DFT results

| Compound | Symmetry | Case | Functional | Calculated Eg [eV] | experiment |
|---|---|---|---|---|---|
| GaOSc3 | P63/mmc, No. 194 | - | DFT-LDA | 0.0 | - |
| ordered CdS0.4Se0.6 | R3m, No. 160 | - | GGA-PBEsol | 0.5 | - |
| 4H-CSi | - | - | HSE | 3.2 | band gap = 3.26 eV (4H polytype) |
| Cu2ZnSnS4 | P-42m | -1.2% biaxial strain in the (001) plane | HSEsol | 1.2 | - |
| CrRh2Sn | I4/mmm, No. 139 | +2% [110] uniaxial strain | TM | 0.0 | - |
| Co4GaSn3 | Pmmm, No. 47 | - | r²SCAN | 0.0 | - |
| TiTa2Sb | P42/mmc | - | PBEsol+DMFT | 0.0 | - |
| rock-salt CaSe | - | - | PBE0 | 3.7 | band gap = 3.85 eV (NaCl type, single crystal, 2 K, indirect, X conduction band to Γ valence band) |
| 2H-WSe2 | P63/mmc | - | vdW-DF-cx | 1.0 | band gap = 1.2 eV (indirect) |
| Ga2BNP2 | Cm | - | DD-PBE0 | 1.0 | - |
| As5BGa4 | R3m, No. 160 | +1% [11-20] uniaxial strain, lateral dimensions fixed | PBE0 | 1.2 | - |
| AuLaSSrTe2 | Cmcm, No. 63 | +0.8% (001) biaxial strain | HISS | 1.7 | - |
| BaCdCu2Hg | F222, No. 22 | - | BEEF-vdW | 0.0 | - |
| Ba4Y3LuO10 | Cm | -1% biaxial strain in the (010) plane | HSE | 4.1 | - |
| CdMgSTe | P3m1, No. 156 | +0.5% [0001] uniaxial strain | HSE | 1.5 | - |
| ClNa | Cmcm, No. 63 | at the lattice parameters of InCl | HSE06@PBE | 5.2 | unstrained ClNa (Fm-3m): band gap = 8.81 eV |
| Cd2HgSeTe2 | C2, No. 5 | - | DD-PBE0 | 0.8 | - |
| Li2S2ScSe2Tl | P1, No. 1 | -1.5% [010] uniaxial strain | evGW0@r2SCAN | 3.3 | - |
| I6SnTlY | P312, No. 149 | at the lattice parameters of YTlGeI6 | evGW0@r2SCAN | 3.9 | - |
| BaMgOPo | P63mc, No. 186 | +2% (0001) biaxial strain | HISS+SOC | 2.1 | - |
| C4HfTaV2 | Cmmm, No. 65 | - | WC | 0.0 | - |
| Pd3PtIn4 | Pm | - | HSE | 0.0 | - |
| Ga2SeTe2 | Imm2, No. 44 | +1% (001) biaxial strain | r²SCAN | 1.5 | unstrained Ga2SeTe2 (defect zincblende with ordered vacancy planes, F-43m): band gap = 1.22 eV (optical transmission and reflectance) |
| CaLa2Ir | R3m | at 2 GPa | HSE | 0.0 | - |
| CO2 | P42/mnm, No. 136 | under 4 GPa pressure | PBEsol+D3(BJ) | 6.3 | - |
| PtV5 | P-1, No. 2 | - | DFT-LDA | 0.0 | - |
| NbPtCu2 | P4/mmm | - | HSE | 0.0 | - |
| As3H4SbSr4 | Cm, No. 8 | - | GGA-PBEsol | 0.2 | - |
| AsCaMg2P | P3m1, No. 156 | - | HSE | 2.0 | - |
| GeH6K2O6 | R-3, No. 148 | - | AM05 | 4.4 | - |
| Hf2S7SeTe2 | P1, No. 1 | - | SCAN | 1.1 | - |
| AsPdSb | Pmn21, No. 31 | - | HSE12 | 0.0 | - |